Calculated properties

| Compound | Space group | Case | Theory | Remark | Result | observed |
|---|---|---|---|---|---|---|
| ordered MgS<sub>0.5</sub>Se<sub>0.25</sub>Te<sub>0.25</sub> | Cmmm | - | PBE | - | E<sub>f</sub> -1.10 eV atom⁻¹ | - |
| KVTe<sub>2</sub> | R3m | - | PBE | doubtful: it includes the strain energy of another functional's geometry | E<sub>f</sub> -0.56 eV atom⁻¹ | - |
| Ga<sub>5</sub>AlN<sub>6</sub> | R3 | (0001) biaxial strain, ε = -1.6% | PBEsol | - | average volume per atom 10.9 A^3/atom | - |
| ordered WSe<sub>1.75</sub>Te<sub>0.25</sub> | Cm | ε_[010] = +1.6%, uniaxial | GFN1-xTB (tight binding) | doubtful | electron effective mass 0.63 mₑ | - |
| Na<sub>2</sub>HgI<sub>4</sub> | I-4 | - | MS2 | - | harmonic mean of the directional hole effective masses 1.042 mₑ | - |
| rock-salt TiC | Fm-3m | +1% uniaxial strain along [001] | PBEsol | - | min. optical phonon freq. at Γ (imag. as negative) 515.3 1/cm | - |
| La2FeAl8 | P4/mmm | - | r²SCAN+rVV10 | doubtful: it includes the strain energy of another functional's geometry | E<sub>f</sub> -0.25 eV atom⁻¹ | - |
| ordered Mg<sub>0.5</sub>Hg<sub>0.5</sub>Sn<sub>0.5</sub>Ge<sub>0.5</sub>O<sub>3</sub> | R3 | - | PW91 | - | calculated minimum direct energy gap 1.425 eV | - |
| MgGaAlO4 | Imma | -1.6% uniaxial strain along [100] | PBEsol | - | lattice constant a 5.686 Å; lattice parameter b 5.852 Å; cell parameter along the c axis 8.336 Å; crystallographic density D<sub>x</sub> 4.430 g/cm3; mean NN distance 1.938 Å; min. Al–1NN distance 1.925 Å | - |
| Sn<sub>2</sub>CSiO<sub>8</sub> | Cmmm | - | PBE0 | doubtful: the step to a band edge, which was taken from another method's bands, may not hold here | calculated minimum direct energy gap 2.611 eV | - |
| K<sub>6</sub>NbAsSe<sub>8</sub> | R3 | - | PBEsol | - | E<sub>f</sub> -0.92 eV atom⁻¹ | - |
| ilmenite-type MnNiO<sub>3</sub> | - | (11-20) biaxial strain, ε = -0.8% | MACE-MPA-0+D3(BJ) (machine-learned potential) | - | total energy per atom referenced to zero strain 1.345 meV atom⁻¹; average in-plane stress (tensile positive) -2.759 GPa | - |
| In<sub>3</sub>Br<sub>2</sub>I | P-6m2 | - | PBEsol | - | elastic-constant Debye temperature T<sub>D</sub> 99.44 K | - |
| cubic strontium titanate | - | - | PBE+U | - | electron effective mass 0.66 mₑ | electron mass 1.5 mₑ (a cyclotron mass, at a low temperature, by quantum oscillations, on electron-doped single crystals) |
| Ba<sub>2</sub>SrTi<sub>3</sub>O<sub>9</sub> | Cmmm | at a pressure of 5 GPa | r2SCAN | - | average volume per atom 12.2 A^3/atom | - |
| GeSi<sub>2</sub>N<sub>4</sub> | Pm | ε_[100] = +0.8%, uniaxial | GFN1-xTB (tight binding) | - | total energy per atom referenced to zero strain 0.373 meV atom⁻¹; uniaxial stress (tension positive) 1.269 GPa | - |
| LiHF<sub>2</sub> (lithium bifluoride) | R-3m | - | r2SCAN | - | average volume per atom 8.5 A^3/atom | - |
| Pb2SSe | - | sheet, +4% uniaxial strain along a shortest lattice vector | LDA | doubtful | ionization potential (IP) 4.54 eV | - |
| Si<sub>5</sub>Ge<sub>7</sub> | Cm | at a pressure of 1 GPa | PET-OMAD-S (machine-learned potential) | - | average volume per atom 21.2 A^3/atom | - |
| ordered Ba<sub>0.5</sub>Ca<sub>0.5</sub>ZrO<sub>3</sub> | P4/mmm | - | RPBE | doubtful: it includes the strain energy of another functional's geometry | energy relative to the Amm2 phase 16.38 meV atom⁻¹ | - |
| BiSb (bismuth antimonide) | F-43m | - | LDA | - | E<sub>f</sub> 0.34 eV atom⁻¹ | - |
| Si9Ge3N16 | P1 | -1% biaxial strain in the (100) plane | GFN1-xTB (tight binding) | - | total energy per atom referenced to zero strain 2.287 meV atom⁻¹; average in-plane stress (tensile positive) -3.136 GPa | - |
| rock-salt hafnium carbide | Fm-3m | - | r2SCAN | - | average volume per atom 12.4 A^3/atom | - |
| CsCl-type VFe | - | - | r2SCAN | doubtful | bulk elastic modulus 118 GPa | bulk modulus 176 GPa (ultrasonic pulse-echo) |